orthorhombic TiMnV4Mo2 intermetallic in #47, 1/1 superlattice by mBEEF (remark: doubtful: it includes the strain energy of another functional's geometry) → E_f -0.02 eV atom⁻¹
tetragonal BiU2SbTe2 in #115, 1/1 superlattice by PBEsol+SOC → DOS near EF (about ±0.4 eV) 1.923 states/eV per atom, largest atomic spin magnetic moment 2.011 μ_B, maximum on-site orbital magnetic moment (absolute value) 2.787 μ_B
WFe3 in Cmcm by r2SCAN → average volume per atom 12.5 A^3/atom
ZrCuSiAs-type LaZnAsO in P4/nmm by PBEsol → absorption edge at α = 10 μm⁻¹ 2.256 eV, optical reflectance for 589 nm light 38.14 %, optical constant n at 589 nm 4.211, Im(ñ) at 589 nm 0.271, optical constant n at 193 nm 1.365, Im(ñ) at 193 nm 1.991
trigonal magnesium zinc arsenide Mg2ZnAs2 in #156 by WC → absorption edge at α = 10 μm⁻¹ 1.746 eV, optical reflectance for 589 nm light 43.94 %, optical constant n at 589 nm 4.653, Im(ñ) at 589 nm 1.117, optical constant n at 193 nm 0.908, Im(ñ) at 193 nm 2.437
trigonal Ga4TeSeS2 in #156, 1/1 superlattice by rev-vdW-DF2 (remark: doubtful: the gap is so narrow that the bands may be inverted) → electron effective mass 0.13 mₑ
tetragonal barium platinum gallium germanide BaPtGaGe2 in #107 by PBEsol → average volume per atom 21.2 A^3/atom
Zn2Pt3 in R-3m by PBEsol → calculated band gap Eg 0.00 eV
trigonal Ir3PtNi2 intermetallic in #156 by TASK → DOS near EF (about ±0.4 eV) 1.254 states/eV per atom, spin polarization around the Fermi energy -32.30 %, largest atomic spin magnetic moment 0.924 μ_B
orthorhombic Cu2Ir2RuAgNb2 in #47, 1/1 superlattice by r2SCAN → average bond length from Ag to its 12 closest atoms 2.753 angstrom
tetragonal magnesium cadmium selenide MgCdSe2 in #122 by r2SCAN → harmonic average of the effective mass of holes over crystal directions 0.426 mₑ
cubic barium tantalum oxide BaTaO3 in #221 by HSE06 → DOS near EF (about ±0.4 eV) 0.199 states/eV per atom
tetragonal tin silicide SnSi3 in #122 by LMBJ → harmonic average of the effective mass of holes over crystal directions 0.269 mₑ
orthorhombic Y2Si3Ge3 in #38, 1/1 superlattice by PET-OMAD-S (machine-learned potential) → average volume per atom 19.2 A^3/atom
CuAl2-type Cr2B by HSE12 → average volume per atom 9.0 A^3/atom [measured: volume = 9.67 Å³/atom (diffraction)]
rock salt ZrC in #225 by PBEsol → DOS near EF (about ±0.4 eV) 0.166 states/eV per atom, Hill shear modulus 171.0 GPa, E_Hill 413.5 GPa, elastic constant C11 499.2 GPa, elastic constant C12 105.2 GPa, elastic constant C44 155.6 GPa [measured: shear modulus = 168 GPa (average shear modulus), Young's modulus = 402 GPa (nanoindentation), C11 = 472 GPa (single crystal, 298 K, carbon-deficient, ZrC0.89 to ZrC0.94), C12 = 98.7 GPa (single crystal, 298 K, carbon-deficient, ZrC0.89 to ZrC0.94), C44 = 160 GPa (roughly, at room temperature, from phonon dispersion curves)]
NbTaCSe2, sheet, bilayer, parallel stacking, Se over Nb by r2SCAN+D3(BJ) → lattice parameter along the a axis 3.320 angstrom, mean NN distance 2.386 angstrom, thickness t measured between outermost atomic centres 14.90 angstrom, interlayer separation d (center to center) 9.032 angstrom
Zr2MoWSe8 in Pm, 1 + 1 superlattice by r2SCAN+rVV10 → DOS near EF (about ±0.4 eV) 0.497 states/eV per atom
HfZrCSi in Pm by r2SCAN → E_f -0.88 eV atom⁻¹
monoclinic zinc carbide Zn2C3 in #12 by r2SCAN → E_f 0.51 eV atom⁻¹
Ba2AgIrS4 in Amm2, 2 + 2 superlattice by r2SCAN+rVV10 → DOS near EF (about ±0.4 eV) 0.407 states/eV per atom
monoclinic Ir4Ta2ScYSb4 in #6, 1/1 superlattice by PBEsol → average volume per atom 20.5 A^3/atom
rhombohedral ZrTiIr6 intermetallic in #166, 2/2 superlattice by MACE-MPA-0 (machine-learned potential) → bulk modulus B 291 GPa
orthorhombic Li4SiGeTe6 in #25, 1/1 superlattice by TM (remark: doubtful: it includes the strain energy of another functional's geometry) → E_f -0.50 eV atom⁻¹
HfSnTe4 in P3m1, 2 + 2 superlattice by r2SCAN → average volume per atom 33.8 A^3/atom
cubic ZrMnCoPb intermetallic in #216 by r2SCAN (remark: not the ground state) → DOS near EF (about ±0.4 eV) 0.845 states/eV per atom, spin polarization around the Fermi energy -71.13 %, largest atomic spin magnetic moment 3.697 μ_B
monoclinic tantalum aluminum silicide Ta4Al3Si3 in #13, 2/2 superlattice by mTASK → DOS near EF (about ±0.4 eV) 0.352 states/eV per atom
trigonal molybdenum tungsten oxide MoWO6 in #143, 1/1 superlattice by r2SCAN → average volume per atom 12.1 A^3/atom
MnFeW2P4 in P-3m1, 1 + 1 superlattice by TASK → DOS near EF (about ±0.4 eV) 0.408 states/eV per atom, spin polarization around the Fermi energy -39.75 %, largest atomic spin magnetic moment 2.799 μ_B
rhombohedral Hf3Zr3PtPd intermetallic in #146, 1/1 superlattice by PET-OMat-S (machine-learned potential) → Hill shear modulus 30.27 GPa, E_Hill 83.82 GPa, frequency of the highest optical mode at Γ in the computed cell 223.2 1/cm, Poisson's ratio from the Hill-averaged bulk and shear moduli 0.385, longitudinal acoustic velocity (polycrystalline average) 3.757 km/s, isotropic aggregate VS 1.627 km/s
PtMn2Ni2 in P4/m, 1 + 1 superlattice by PBEsol (remark: doubtful: two programs disagree under PBEsol) → optical constant n at 589 nm 3.253
orthorhombic TaRuCoPt intermetallic in #47 by MACE-MPA-0 (machine-learned potential) → E_f -0.43 eV atom⁻¹